Computed values

Task: estimate the CHGNet 0.3.0 (machine-learned potential) result for ordered Ga0.25Al0.75N (P-4m2) (ε_biax = -3.6% in the (110) plane).
Answer: volume 10.6 Å³ per atom

Q: What does Tersoff (force field) give for ordered Ge0.7Si0.3 (R3m) (ε_biax = +0.8% in the (10-10) plane)?
A: The volume is 22.1 Å³ per atom.

Q: What does r2SCAN give for ordered Sc0.5Al0.5N (Cm) (ε_biax = -1% in the (010) plane)?
A: The volume is 12.1 Å³ per atom.

Q: What does MACE-MPA-0 (machine-learned potential) give for ordered In0.5Ga0.25Al0.25Sb (Pmm2) (-1% strain applied along the [010] axis)?
A: The volume is 32.7 Å³ per atom.

Task: estimate the revPBE+D3(BJ) result for MgZnO2 (R-3m).
Answer: volume 9.6 Å³ per atom

Experiment gives ScN (Fm-3m) a volume of 11.39 Å³/atom (diffraction).
Q: What does LDA give for scandium(III) nitride (ScN) (P63/mmc)?
A: The volume is 12.9 Å³ per atom.

Task: estimate the PBEsol result for SnSi5Ge6 (Cm) (+1% strain applied along the [010] axis).
Answer: volume 22.6 Å³ per atom

Task: estimate the MACE-MPA-0 (machine-learned potential) result for Ga4Al2Sb2PN3 (Pm) (+2.4% uniaxial strain along [001]).
Answer: volume 19.5 Å³ per atom

Task: estimate the PET-OMat-S (machine-learned potential) result for the manganese iron tin nitride Mn3Fe3Sn2N2 (P-4m2).
Answer: volume 12.1 Å³ per atom

Task: estimate the PBEsol result for the potassium indium copper oxide KInCu2O4 (Amm2).
Answer: volume 12.9 Å³ per atom

Q: What does GFN1-xTB (tight binding) give for AlB5P6 (Amm2)?
A: The volume is 17.6 Å³ per atom.

Experimentally, MgS (Fm-3m) has a volume of 17.61 Å³/atom (diffraction).
Q: What does r2SCAN give for rock-salt magnesium monosulfide (Fm-3m)?
A: The volume is 17.5 Å³ per atom.